Simulation summary

With evGW@r2SCAN, we obtain for Mg₃BeZn₂S₆ (Cm) a calculated energy gap of 5.25 eV.

With hybrid DFT (HSE06), we obtain for FeCo2PtN (P4/mmm) (+2% biaxial strain in the (001) plane) a calculated energy gap of 0.00 eV.

Calculations on NbCoSe2 (P-4m2) (+3.6% biaxial strain in the (001) plane) with DFT (LDA) yield a calculated energy gap of 0.00 eV.

Calculations on C₂₈H₁₅N₅ (P-1) (at 1 GPa) with SOGGA11 yield a calculated energy gap of 0.00 eV.

With DFT (LDA), we obtain for Pd₃Al (P6₃/mmc) a calculated energy gap of 0.00 eV.

In the lab, CuInTe2 (I-42d) shows a band gap of 0.98 eV (chalcopyrite). Calculations on chalcopyrite CuInTe₂ with PBEsol0 yield a calculated energy gap of 1.45 eV.

Calculations on Ag₂SnSbSe₄ (P2/m) (on the lattice of Ag2SnSbTe4) with r2SCAN+rVV10 yield a calculated energy gap of 0.00 eV.

Calculations on Ag₆Si₂O₇ (P2/c) (+3% uniaxial strain along [010]) with AM05 yield a calculated energy gap of 0.26 eV.

Calculations on Pd₄Ni₄Si₃Ge (I4mm) with hybrid DFT (HSE06) yield a calculated energy gap of 0.00 eV.

With r2SCAN0, we obtain for K₂CdSn (Cmcm) a calculated energy gap of 1.04 eV.

Calculations on W3MoO12 (Pmm2) (at 4 GPa) with HSE06@PBE yield a calculated energy gap of 2.01 eV.

Calculations on Mg4Pt2Ag (R-3m) (-0.8% biaxial strain in the (0001) plane) with hybrid DFT (HSE06) yield a calculated energy gap of 0.00 eV.

Calculations on DyHgPb (F-43m) with MS-B86bl yield a calculated energy gap of 0.00 eV.

Calculations on SiS₂ (C222₁) with HISS yield a calculated energy gap of 4.24 eV.

Calculations on PbH₃Br (Cmc2₁) with DD-r2SCANH yield a calculated energy gap of 5.34 eV.

Experiment gives unstrained BaIn2O4 (monoclinic, P21/c) a band gap of 2.8 eV (powder, diffuse reflectance). With rev-vdW-DF2, we obtain for BaIn₂O₄ (R-3m) (+1.8% shear strain between [1-100] and [11-20]) a calculated energy gap of 0.95 eV.

Calculations on Al₂TeS₄ (C2/m) (on the lattice of In2TeS4) with rev-vdW-DF2 yield a calculated energy gap of 1.25 eV.

With hybrid DFT (HSE06), we obtain for Sr₂CdH₆ (I4/mmm) a calculated energy gap of 1.54 eV.

Calculations on ScHfAl4 (F-43m) with DFT (PBEsol) yield a calculated energy gap of 0.00 eV.

With hybrid DFT (HSE06), we obtain for Hg₅MgSe₅Te (Pmm2) a calculated energy gap of 0.26 eV.

With r2SCAN+SOC, we obtain for YPd₅Al₄ (P4/mmm) a calculated energy gap of 0.00 eV.

Calculations on Lu₂InGa (P4/mmm) with hybrid DFT (HSE06) yield a calculated energy gap of 0.00 eV.

With HSE06+D3, we obtain for C5H10N10O2 (P-1) (at 1 GPa) a calculated energy gap of 4.63 eV.

Calculations on Y₂SeH₄ (R-3m) with DFT (LDA) yield a calculated energy gap of 0.79 eV.